{"formula": "NiCo3Al2", "sg": "P4/mmm", "xc": "PBEsol", "N(E) within ~0.4 eV of EF [states/eV per atom]": 0.961, "spin polarization near the Fermi level [%]": -46.86, "highest spin moment of any atom [Bohr magnetons]": 0.929}
{"formula": "LiCoIrSi", "sg": "R-3m", "case": "superlattice with 2/2 periodicity", "xc": "PBEsol", "N(E) within ~0.4 eV of EF [states/eV per atom]": 0.557, "isotropic shear modulus μ (Hill approximation) [GPa]": 124.4, "isotropic Young's modulus in the Voigt–Reuss–Hill (VRH) scheme [GPa]": 313.3, "ν_VRH": 0.259, "longitudinal sound speed in the polycrystalline material [km/s]": 5.947, "vt (polycrystal) [km/s]": 3.390}
{"formula": "inverse Heusler Fe2CoGe", "xc": "WC", "net magnetic moment μ [μB/atom]": 1.3, "lab value": "saturation moment per atom 1.35 μB (polycrystal, 5 K, SQUID magnetometry at 5 T)"}
{"formula": "NbPtSi", "sg": "Pnma", "xc": "HSE06", "volume [Å³ per atom]": 15, "lab value": "volume 15.00 Å³/atom (diffraction)"}
{"formula": "rock-salt HgTe", "sg": "Fm-3m", "xc": "AM05", "volume [Å³ per atom]": 27, "lab value": "HgTe (F-43m): volume 33.85 Å³/atom (diffraction)"}
{"formula": "MgZn3Hg2Te2Se4", "sg": "Cm", "xc": "PET-OMAD-S (machine-learned potential)", "Debye temperature derived from elastic moduli [K]": 185.4}
{"formula": "Nb3S", "sg": "Pm-3n", "xc": "HSE06", "N(E) within ~0.4 eV of EF [states/eV per atom]": 0.426}
{"formula": "ordered ZrTe0.5Se0.5", "sg": "Pmc2_1", "xc": "optB86b-vdW", "calculated Eg [eV]": 0.0}
{"formula": "TaCoMo", "sg": "P-4m2", "case": "superlattice with 2/2 periodicity", "xc": "PET-OMat-S (machine-learned potential)", "isotropic shear modulus μ (Hill approximation) [GPa]": 69.44, "isotropic Young's modulus in the Voigt–Reuss–Hill (VRH) scheme [GPa]": 188.6, "ν_VRH": 0.358, "longitudinal sound speed in the polycrystalline material [km/s]": 5.022, "vt (polycrystal) [km/s]": 2.364, "Debye temperature derived from elastic moduli [K]": 321.5}
{"formula": "SrYLuH8", "sg": "Pmm2", "case": "2 + 2 superlattice", "xc": "SOGGA", "volume [Å³ per atom]": 14}
{"formula": "SrCdBiH", "sg": "P4/nmm", "xc": "PBEsol", "ΔEf [eV/atom]": -0.5}
{"formula": "ordered Ba0.5Sr0.5O2", "sg": "C2/m", "case": "superlattice with 1/1 periodicity", "xc": "PBEsol", "remark": "doubtful: two programs disagree under PBEsol", "volume [Å³ per atom]": 15}
{"formula": "K2AlRhSeS3", "sg": "Cm", "case": "superlattice with 1/1 periodicity", "xc": "PBEsol", "average ε∞": 7.409, "long-wavelength index of refraction (isotropic average)": 2.722}
{"formula": "ordered Si0.5Ge0.5S2", "sg": "Pc", "case": "superlattice with 2/2 periodicity", "xc": "r²SCAN", "volume [Å³ per atom]": 23}
{"formula": "RbAlAs", "sg": "C2/m", "xc": "PET-OMat-S+D3(BJ) (machine-learned potential)", "ΔEf [eV/atom]": -0.4}
{"formula": "VPdPt", "sg": "Pmmn", "case": "superlattice with 2/2 periodicity", "xc": "PET-MAD-S 1.6 (machine-learned potential)", "bulk modulus K [GPa]": 203}
{"formula": "Sc4AuAg2Cd", "sg": "R-3m", "xc": "HSE12s", "volume [Å³ per atom]": 21}
{"formula": "ordered Hg0.5Cd0.5Se", "sg": "I-42d", "xc": "r²SCAN", "calculated Eg [eV]": 0.2}
{"formula": "MgSiSb2", "sg": "I-42d", "xc": "rev-vdW-DF2", "calculated Eg [eV]": 0.9}
{"formula": "NaLiTiCrSe4", "sg": "P2", "case": "superlattice with 2/2 periodicity", "xc": "r²SCAN", "volume [Å³ per atom]": 20}
{"formula": "RuSi2", "sg": "P4/mmm", "xc": "PBEsol", "calculated Eg [eV]": 0.0}
{"formula": "USTe", "sg": "P4/nmm", "xc": "AM05+U", "net magnetic moment μ [μB/atom]": 0.7, "lab value": "USTe (PbCl2 type, Pnma): saturation moment per atom 0.23 μB"}
{"formula": "Y2RuZnC", "sg": "P4/mmm", "xc": "PBEsol", "volume [Å³ per atom]": 18}
{"formula": "Cd2HfAlPd4", "sg": "P4/nmm", "case": "superlattice with 2/2 periodicity", "xc": "PET-MAD-S 1.6 (machine-learned potential)", "ΔEf [eV/atom]": -0.6}